| Crystal | Symmetry | Case | Functional | Result | experimental value |
|---|---|---|---|---|---|
| HfMo$_{2}$ | Fd$\bar{3}$m, #227 | - | MS2 | lattice constant a 7.507 Å | a = 7.562 Å (MgCu2 type) |
| LaFe4Sb12 | Im-3 | - | PBE0 | bulk modulus 65 GPa | bulk modulus = 89 GPa (skutterudite, 298 K, 99% dense) |
| mullite-type BiMn$_{2}$O$_{5}$ | - | - | LAK | isotropic shear modulus 72.1 GPa; isotropic Young's modulus 184 GPa; isotropic Poisson's ratio 0.278; elastic constant C11 158 GPa; elastic constant C12 102 GPa; elastic constant C13 78.5 GPa | - |
| rock salt silver(I) chloride | - | - | r2SCAN0 | electronic permittivity 3.91 | electronic permittivity = 3.97 |
| bismuth oxyselenide | I4/mmm, #139 | on the r2SCAN structure | QSGW | calculated band gap 1.35 eV | - |
| spinel MnFe2O4 | Fd-3m | - | PBE0 | net magnetic moment 0.71 μB/atom | saturation moment per atom = 0.714 μB (extrapolated to 0 K) |
| zircon-type erbium orthophosphate | - | - | r²SCAN | volume 11.6 Å³/atom | volume = 11.73 Å³/atom (diffraction) |
| 8H hexagonal perovskite LiBa$_{4}$Ta$_{3}$O$_{12}$ | - | - | B3LYP | volume 14.3 Å³/atom | volume = 13.91 Å³/atom (diffraction) |